Calculated properties

Rb<sub>2</sub>TlBiF<sub>6</sub> in P2<sub>1</sub>/c, No. 14 / r²SCAN / average Bader volume of Rb: 27.3 Å^3 / average Bader volume of Tl: 30.6 Å^3 / average Bader volume of Bi: 17.7 Å^3 / average Bader volume of F: 18.5 Å^3
L10 PdZn in P4/mmm, No. 123 / r²SCAN / volume per atom: 13.9 Å³/atom [experimental value: volume 14.06 Å³/atom (diffraction)]
Ba3SbO6 in P21/c / r²SCAN / volume magnetization μ<sub>0M</sub>: 0.067 T / spin polarization P at the Fermi energy: -100 %
Ag<sub>2</sub>NiSnF<sub>8</sub> in P2/m, No. 10 / r²SCAN+U shifted to the HSE06 gap / real part of the refractive index at 589 nm with the electric field 33° off the a axis: 1.56 / refractive index at 589 nm for light polarized along b: 1.60 / refractive index (589 nm, 35° from c): 1.60
CaSn2Ge in P4/mmm / r²SCAN / Ge 4p orbital occupancy per atom: 2.8 / centroid of the occupied Ge 4p PDOS (E<sub>F</sub> = 0): -2.70 eV
Ba2TiVO6 in I4/mmm / r²SCAN+U / compression modulus: 164 GPa
TiRh<sub>4</sub>Ga<sub>3</sub> in P4/mmm, No. 123 / r²SCAN / PDOS(E<sub>F</sub>) of titanium 3d orbitals per eV per atom of Ti: 0.56 / PDOS(E<sub>F</sub>) of rhodium 4d orbitals per eV per atom of Rh: 0.44 / PDOS(E<sub>F</sub>) of gallium 4s orbitals per eV per atom of Ga: 0.037 / PDOS(E<sub>F</sub>) of gallium 4p orbitals per eV per atom of Ga: 0.21
K<sub>3</sub>Tl<sub>2</sub>RhO<sub>6</sub> in C2/m, No. 12 / r²SCAN / enthalpy of formation: -1.22 eV/atom
spinel CoRh<sub>2</sub>S<sub>4</sub> / GW (G0W0@r²SCAN) / computed direct band gap: 0.66 eV / computed SOC-corrected band gap: 0.57 eV / QP weight at the VBM: 0.71 / quasiparticle residue at the bottom of the conduction band: 0.70
CaLaMnSnO6 in P1 / r²SCAN+U shifted to the HSE06 gap / computed absorption threshold measured from the band-gap energy: 0.43 eV / direct absorption onset at α = 10 μm⁻¹: 3.00 eV / α<sub>direct</sub> at λ = 589 nm: 0.00 per μm / maximum theoretical PV efficiency for a 0.5-micrometer-thick absorber (direct absorption only): 5.4 %
La<sub>2</sub>RhPt in Amm2, No. 38 / r²SCAN / PDOS(E<sub>F</sub>) of lanthanum 5d orbitals per eV per atom of La: 0.62 / PDOS(E<sub>F</sub>) of lanthanum 4f orbitals per eV per atom of La: 0.055 / PDOS(E<sub>F</sub>) of rhodium 4d orbitals per eV per atom of Rh: 0.15 / PDOS(E<sub>F</sub>) of platinum 5d orbitals per eV per atom of Pt: 0.085
K2NaRuF6 in P21/c / r²SCAN shifted to the HSE06 gap / long-wavelength limit of the optical refractive index n<sub>∞</sub>: 1.50 / high-frequency relative permittivity: 2.24 / index of refraction at 589 nm: 1.51 / optical anisotropy Δn in the long-wavelength limit: 0.015 / Δn(589 nm): 0.016 / direct absorption onset at α = 1 μm⁻¹: 4.12 eV